Computed values

* orthorhombic MgSc₃O [Cmcm]: optB88-vdW (remark: doubtful: it includes the strain energy of another functional's geometry) formation energy from the elements -1.34 eV/atom
* C40 titanium disilicide, +0.5% [11̄00] uniaxial strain: HSEsol V/N 13.7 Å³/atom; vs measured: unstrained TiSi2 (Fddd): volume = 14.14 Å³/atom (diffraction)
* monoclinic As₄Se₂S₃ [C2/c]: LDA computed E_g (direct) 0.567 eV
* orthorhombic oxygen [Cmme]: rVV10 shear modulus (VRH average) 5.75 GPa, Young's modulus E in the Hill approximation 15.41 GPa, E − E(C2/m) -90.49 meV per atom, VRH Poisson's ratio 0.339
* LiFeBr2I2 [C2], +0.75% biaxial strain in the (001) plane: r2SCAN V/N 36.6 Å³/atom
* rhombohedral zirconium diselenide [R3̄m]: HSE06+D3 computed E_g (direct) 1.887 eV, shear modulus (VRH average) 13.49 GPa, Young's modulus E in the Hill approximation 34.45 GPa, C11 111.5 GPa, C12 21.61 GPa, C13 4.89 GPa; vs measured: ZrSe2 (P-3m1): smallest direct gap = 1.61 eV
* Al4NPAs2 [P3m1]: r2SCAN V/N 18.9 Å³/atom
* orthorhombic Mn₂SnPb₃ [Fmm2], +2.4% biaxial strain parallel to (001), zero out-of-plane strain: PBEsol+DMFT largest long-lived d-shell local moment in the paramagnetic state 3.347 Bohr magnetons, largest unscreened (instantaneous) d-shell local moment 3.527 Bohr magnetons
* trigonal Sr₃Ga₃Ge₂TaO₁₄ [P321]: SCAN m_e* 0.44 m_e
* Ti3NbAl8 [Cm], +1% uniaxial strain along [010]: MACE-MPA-0 (machine-learned potential) V/N 15.9 Å³/atom
* tetragonal La₂Ir₃RhGe₄ [P4̄m2], at a pressure of 10 GPa: BLYP computed band gap E_g 0.00 eV
* rhombohedral LiTiPb₂O₆ [R3], -1.5% [11̄00] uniaxial strain: SevenNet-0 (machine-learned potential) energy relative to the unstrained structure 1.131 meV per atom, uniaxial stress (tension positive) -1.834 GPa